Calculated properties

Ba₂Sr₂Bi₂O (space group I4/mmm) was studied in r2SCAN+rVV10 (remark: without LO-TO splitting), where its highest-frequency Γ mode without LO–TO splitting equals 248 cm⁻¹.

Within r2SCAN+U, quadruple perovskite TmCu₃Fe₄O₁₂ (remark: without LO-TO splitting) is found to have a highest-frequency Γ mode without LO–TO splitting of 615 cm⁻¹.

Within DFT-r2SCAN, Ti8C5 (space group R-3m) (remark: without LO-TO splitting) is found to have a highest-frequency Γ mode without LO–TO splitting of 701 cm⁻¹.

Within r2SCAN+rVV10, C₈H₄K₂O₄ (potassium terephthalate) (space group P2₁/c) (remark: without LO-TO splitting) is found to have a highest-frequency Γ mode without LO–TO splitting of 3183 cm⁻¹.

TaS₂ (tantalum disulfide) (space group R3̄m) was studied in r2SCAN+rVV10 (remark: without LO-TO splitting), where its highest-frequency Γ mode without LO–TO splitting equals 386 cm⁻¹. Experimentally, TaS2 (2H, P63/mmc) has a highest zone-centre phonon of 400 cm⁻¹ (Raman spectroscopy).

Ba₂YGaTe₅ (space group Cmc2₁) was studied in r2SCAN+rVV10 (remark: without LO-TO splitting), where its highest-frequency Γ mode without LO–TO splitting equals 233 cm⁻¹.

tungstenite (tungsten disulfide) (space group P6₃/mmc) was studied in r2SCAN+rVV10 (remark: without LO-TO splitting), where its highest-frequency Γ mode without LO–TO splitting equals 442 cm⁻¹. Experimentally, it has a highest zone-centre phonon of 438.3 cm⁻¹ (powder, 300 K, infrared reflectance).

AgBiSCl₂ (space group Cmcm) was studied in DFT-r2SCAN (remark: without LO-TO splitting), where its highest-frequency Γ mode without LO–TO splitting equals 310 cm⁻¹.